Sb2S3 (space group C2/m, #12) / r2SCAN+rVV10 / hydrostatic pressure coefficient of the energy gap: -177 meV/GPa / calculated volume deformation potential of the band gap a_V: 2.79 eV / calculated volume deformation potential of the minimum direct band gap: 2.81 eV / bulk modulus (K): 15.8 GPa [experiment: Sb2S3 (Pnma): pressure slope of the gap = -70 meV/GPa, bulk modulus = 26.9 GPa (pressure-volume equation of state)]
ErMnO3 (space group Pnma, #62) / r2SCAN+U (remark: 4f levels left out; 4f moments left out) / hydrostatic pressure coefficient of the energy gap: -22.0 meV/GPa / calculated volume deformation potential of the band gap a_V: 3.96 eV / calculated volume deformation potential of the minimum direct band gap: 3.91 eV / logarithmic volume derivative of the magnetic moment: 0.16 / bulk modulus (K): 180 GPa
MgBr2 (space group P-3m1, #164) / r2SCAN+rVV10 / hydrostatic pressure coefficient of the energy gap: -16.7 meV/GPa / calculated volume deformation potential of the band gap a_V: 0.31 eV / calculated volume deformation potential of the minimum direct band gap: 0.31 eV / bulk modulus (K): 18.5 GPa
Gd3Au3Sb4 (space group I-43d, #220) / r2SCAN+rVV10 / hydrostatic pressure coefficient of the energy gap: -3.5 meV/GPa / calculated volume deformation potential of the band gap a_V: 0.31 eV / calculated volume deformation potential of the minimum direct band gap: -1.38 eV / logarithmic volume derivative of the magnetic moment: 0.02 / bulk modulus (K): 89.0 GPa
MgCdSi2P4 (space group I-4) / r²SCAN / hydrostatic pressure coefficient of the energy gap: -26.7 meV/GPa / calculated volume deformation potential of the band gap a_V: 2.16 eV / calculated volume deformation potential of the minimum direct band gap: 2.16 eV / bulk modulus (K): 80.9 GPa
KNdGeS4 (space group P21, #4) / r2SCAN+rVV10 (remark: 4f levels left out) / hydrostatic pressure coefficient of the energy gap: -83.1 meV/GPa / calculated volume deformation potential of the band gap a_V: 2.16 eV / calculated volume deformation potential of the minimum direct band gap: 0.73 eV / bulk modulus (K): 26.0 GPa
Mn3Cr3W2O16 (space group P1, #1) / r2SCAN+U / hydrostatic pressure coefficient of the energy gap: 6.8 meV/GPa / calculated volume deformation potential of the band gap a_V: -0.86 eV / calculated volume deformation potential of the minimum direct band gap: -1.08 eV / logarithmic volume derivative of the magnetic moment: 0.32 / bulk modulus (K): 126 GPa
antiperovskite Mg3SbN / r²SCAN / hydrostatic pressure coefficient of the energy gap: 24.0 meV/GPa / calculated volume deformation potential of the band gap a_V: -2.07 eV / calculated volume deformation potential of the minimum direct band gap: 0.75 eV / bulk modulus (K): 86.1 GPa
MgZn2CrN4 (space group Pmn21) / r²SCAN / hydrostatic pressure coefficient of the energy gap: 3.5 meV/GPa / calculated volume deformation potential of the band gap a_V: -0.55 eV / calculated volume deformation potential of the minimum direct band gap: -1.50 eV / bulk modulus (K): 157 GPa
Ba2Ca(BO3)2 (space group C2/m, #12) / r²SCAN / hydrostatic pressure coefficient of the energy gap: 45.9 meV/GPa / calculated volume deformation potential of the band gap a_V: -3.64 eV / calculated volume deformation potential of the minimum direct band gap: -3.64 eV / bulk modulus (K): 79.2 GPa
C14H8AuFeN7 (space group C2/m) / r2SCAN+rVV10 / hydrostatic pressure coefficient of the energy gap: -27.9 meV/GPa / calculated volume deformation potential of the band gap a_V: 0.50 eV / calculated volume deformation potential of the minimum direct band gap: 0.70 eV / bulk modulus (K): 18.0 GPa
PdSb2O6 (space group P-31m, #162) / r²SCAN / hydrostatic pressure coefficient of the energy gap: -0.2 meV/GPa / calculated volume deformation potential of the band gap a_V: 0.03 eV / calculated volume deformation potential of the minimum direct band gap: -0.05 eV / logarithmic volume derivative of the magnetic moment: 0.02 / bulk modulus (K): 127 GPa